| Formula | Symmetry | Case | Theory | Volume per atom [Å3/atom] | experiment |
|---|---|---|---|---|---|
| Sn6Ge5Si | P3m1 | -1.6% biaxial strain in the (0001) plane | GGA-PBEsol | 27.7 | - |
| RbGaBiH | P3m1 | - | SG4 | 27.1 | - |
| monoclinic tetrathiafulvalene (C$_{6}$H$_{4}$S$_{4}$) | - | - | r2SCAN+D4 | 13.7 | volume 14.38 Å³/atom (290 K, diffraction) |
| Hf8Ni4As3P | Cm | +1.5% biaxial strain in the (001) plane | SevenNet-l3i5 (machine-learned potential) | 17.2 | - |
| RhPt$_{2}$AlGa | #65 | +2.4% biaxial strain in the (100) plane | MACE-MPA-0 (machine-learned potential) | 15.3 | - |
| Mo$_{3}$Te$_{4}$ | #148 | - | HSE06 | 25.8 | volume 24.94 Å³/atom (293 K, diffraction) |
| CuNbMo$_{14}$ | #65 | - | GGA-PBEsol | 15.3 | - |
| simple cubic Sn | - | - | rSCAN | 28.7 | Sn (I41/amd): volume 27.05 Å³/atom (diffraction) |